When HfWSn (I4/mmm) is calculated with r2SCAN meta-GGA (remark: without LO-TO splitting), the ω<sub>max</sub>(Γ) is 206 cm⁻¹.

When Cu4Hg2SiGeS8 (Pm) is calculated with SevenNet-l3i5 (machine-learned potential) (remark: without LO-TO splitting), the ω<sub>max</sub>(Γ) is 467 cm⁻¹.

We ran r2SCAN meta-GGA on cubic Laves phase Co<sub>2</sub>Ti (remark: without LO-TO splitting) and found that its ω<sub>max</sub>(Γ) is 383 cm⁻¹.

When BaBeGeO<sub>4</sub> (Cm) is calculated with DFT (PBEsol) (remark: without LO-TO splitting), the ω<sub>max</sub>(Γ) is 861 cm⁻¹.

We ran r2SCAN meta-GGA on spinel ZnGa2O4 (Fd-3m) (-1.5% uniaxial strain along [111]) (remark: without LO-TO splitting) and found that its ω<sub>max</sub>(Γ) is 716 cm⁻¹. As measured, unstrained ZnGa2O4 (Fd-3m) has a highest zone-centre phonon of 706 cm⁻¹ (powder, Raman).

We ran r2SCAN meta-GGA on titanite-type CaGe2O5 (C2/c) (-2% uniaxial strain along [010]) (remark: without LO-TO splitting) and found that its ω<sub>max</sub>(Γ) is 885 cm⁻¹.

We ran DFT (PBEsol) on BN<sub>3</sub>Sn<sub>4</sub> (Pm-3m) (remark: without LO-TO splitting) and found that its ω<sub>max</sub>(Γ) is 515 cm⁻¹.

When Hf<sub>4</sub>N (Pm-3m) ([001] axis strained uniaxially by -2.25%) is calculated with HSE06 hybrid DFT (remark: without LO-TO splitting), the ω<sub>max</sub>(Γ) is 528 cm⁻¹.